Task: estimate the r²SCAN result for orthorhombic Zn3Nd (#62).
Answer: mean atomic volume 19.2 Å³/atom

Q: What does r2SCAN+rVV10 give for Mg(SO3F)2·2H2O (P21/c)?
A: The mean atomic volume is 11.3 Å³/atom.

Q: What does r²SCAN give for triclinic NbMnF6 (#2)?
A: The mean atomic volume is 14.8 Å³/atom.
When NbMnF6 (R-3) is measured, the volume is 15.07 Å³/atom (4 K, diffraction).

Q: What does r²SCAN give for hexagonal InMgLa (#189)?
A: The mean atomic volume is 28.7 Å³/atom.

Task: estimate the r²SCAN result for rhombohedral Cr3CoS6 (#146).
Answer: mean atomic volume 16.3 Å³/atom

Task: estimate the r²SCAN result for orthorhombic BeCaC (#62).
Answer: mean atomic volume 13.1 Å³/atom

Task: estimate the r²SCAN result for orthorhombic Ir2MoNb (#25).
Answer: mean atomic volume 15.3 Å³/atom

Q: What does r²SCAN give for FrIBr (I4/mmm)?
A: The mean atomic volume is 52.4 Å³/atom.